HfSnPb (C2/m), superlattice with 2/2 periodicity | DFT (PBEsol) | density of states within about 0.4 eV of the Fermi level: 0.434 states/eV per atom
MgAgAs (P4/nmm) | r2SCAN+D3(BJ) | volume: 19 Å³ per atom [measured: MgAgAs (F-43m): volume = 20.25 Å³/atom (diffraction)]
CsCl-type RhAl | DFT-LDA | formation energy: -1.1 eV per atom [measured: formation enthalpy = -212.7 kJ/mol (powder, direct synthesis calorimetry)]
Ti4Ni3Pt3 (C2/m), superlattice with 2/2 periodicity | r2SCAN meta-GGA | mean distance from Pt to its 12 nearest neighbours: 2.773 Å | mean distance from Ni to its 12 nearest neighbours: 2.679 Å
U2SbAsSe2 (P-4m2), superlattice with 1/1 periodicity | SevenNet-0 (machine-learned potential) | bulk modulus: 77 GPa
HfBi2 (P4/nmm) | r2SCAN meta-GGA | formation energy: -0.1 eV per atom
TmCd3 (Pm-3m) | HSE06 hybrid DFT | net magnetic moment: 0.3 μB per atom
Y2Ni2Cu2ZnCd (Pc), superlattice with 2/2 periodicity | SevenNet-0 (machine-learned potential) | formation energy: -0.3 eV per atom
ZnGa2Se2S2 (P-42m), superlattice with 2/2 periodicity | HSE06 hybrid DFT (remark: doubtful) | hole mass (harmonic mean over directions): 0.812 m_e
Pd2TeSeS2 (P21), 4 + 4 superlattice | vdW-DF3-opt2 (remark: doubtful: it includes the strain energy of another functional's geometry) | formation energy: -0.3 eV per atom
Li2LaBiSe4 (P2/m) | HSE06 hybrid DFT | volume: 25 Å³ per atom
TiNi2Pt2 (P2/m), superlattice with 1/1 periodicity | DFT (PBEsol) | density of states within about 0.4 eV of the Fermi level: 1.323 states/eV per atom | spin polarisation near the Fermi level: -14.53 % | largest spin moment on one atom: 0.437 μB
LiCu3 (I4/mmm) | RPA@r2SCAN | formation energy: 0.0 eV per atom
Zn4SSeTe2 (I-4) | DFT (PBEsol) | volume: 24 Å³ per atom
AgGa3AsPSe2 (Pmm2), 1 + 1 superlattice | PET-MAD-S 1.6 (machine-learned potential) | volume: 23 Å³ per atom
In4AlBP2Bi4 (C222), superlattice with 1/1 periodicity | PET-OMAD-S (machine-learned potential) | volume: 29 Å³ per atom
TaRuSi (P-6m2) | mBEEF | volume: 14 Å³ per atom
A15 Ti3Pd | r2SCAN meta-GGA | volume: 16 Å³ per atom
LuVCo4 (F-43m) | MACE-MPA-0 (machine-learned potential) | formation energy: -0.1 eV per atom
InGaV2O8 (P-1), 2 + 2 superlattice | DFT (PBEsol) | theoretical band gap: 1.8 eV
MnNi5 (Amm2) | PBEsol+DMFT | theoretical band gap: 0.0 eV
K4Sn4As2SbP (Cm) | r2SCAN meta-GGA | formation energy: -0.5 eV per atom
ZrSnGe2O8 (Cmmm), superlattice with 1/1 periodicity | HSE06 hybrid DFT | formation energy: -2.1 eV per atom
full-Heusler VRu2Si | AM05 (remark: not the ground state) | density of states within about 0.4 eV of the Fermi level: 1.087 states/eV per atom | spin polarisation near the Fermi level: 44.17 % | largest spin moment on one atom: 0.722 μB
β-MoGe2 | r2SCAN+SOC | density of states within about 0.4 eV of the Fermi level: 0.202 states/eV per atom
CoPt2NiAl4 (Pmmm) | MACE-MPA-0 (machine-learned potential) (remark: doubtful: it relaxed to a cell whose proportions differ from the given one's by over 8%) | volume: 13 Å³ per atom
La2NiCuAs2 (P-6m2) | AM05 | density of states within about 0.4 eV of the Fermi level: 0.653 states/eV per atom
HfTiGe2O8 (I-4), superlattice with 1/1 periodicity | TASK | onset of strong absorption (10 per μm): 3.494 eV | reflectance at 589 nm: 14.09 % | refractive index at 589 nm: 2.202 | extinction coefficient at 589 nm: 0.000 | refractive index at 193 nm: 2.217 | extinction coefficient at 193 nm: 0.892
Hf3Nb3Sn2 (R32), superlattice with 1/1 periodicity | HSEsol | theoretical band gap: 0.0 eV
MgPtGa (P6_3/mmc) | r2SCAN meta-GGA | formation energy: -0.7 eV per atom
PdPtNi2Ge2 (P2_1/m), superlattice with 2/2 periodicity | r2SCAN meta-GGA | density of states within about 0.4 eV of the Fermi level: 0.231 states/eV per atom
TaSeS (Cm) | r2SCAN+D3(BJ) | mean distance from Ta to its 6 nearest neighbours: 2.527 Å